| Crystal | Symmetry | Theory | vL (polycrystal) [km s⁻¹] | Polycrystalline transverse sound velocity [km s⁻¹] | Debye temperature derived from elastic moduli [K] | lab value |
|---|---|---|---|---|---|---|
| ScAuLiAl | F-43m | MACE-MPA-0 (machine-learned potential) | 4.714 | 2.657 | 343.6 | - |
| cubic CsCdCl3 | Pm-3m | DFT-LDA | 3.950 | 2.090 | 231.5 | - |
| zinc-blende HgSe | F-43m | WC | 2.955 | 1.317 | 144.0 | Debye temperature 151 K (from elastic constants, 10 MHz pulse-echo elastic constants) |
| Cu3BiSe4 | P-43m | MACE-MPA-0 (machine-learned potential) | 3.227 | 1.341 | 156.5 | - |